- rock salt KF: vdW-DF2 elastic stiffness c33 75.7 GPa, elastic stiffness c44 13.1 GPa, elastic stiffness c66 13.1 GPa [measured: C44 12.81 GPa (B1, single crystal, 298 K, adiabatic)]
- scheelite-type SrMoO4 (I41/a, No. 88): r2SCAN0 Debye temperature 384 K [measured: Debye temperature 252 K (scheelite, from elastic constants)]
- K2Si2O5 (Cc, No. 9): PBE0 calculated lowest direct bandgap 6.85 eV
- AlB2-type ZrB2 (P6/mmm): r2SCANh effective isotropic shear modulus μ 247 GPa, tensile modulus (isotropic) 556 GPa, isotropic Poisson ratio ν 0.127, elastic stiffness c11 594 GPa, elastic stiffness c12 55.1 GPa, elastic stiffness c13 121 GPa [measured: shear modulus 225 GPa (ceramic), Young's modulus 503 GPa (297 K), Poisson's ratio 0.144 (AlB2 type), C11 568 GPa (hexagonal), C12 56.9 GPa (single crystal, 300 K), C13 120.5 GPa (single crystal, 300 K)]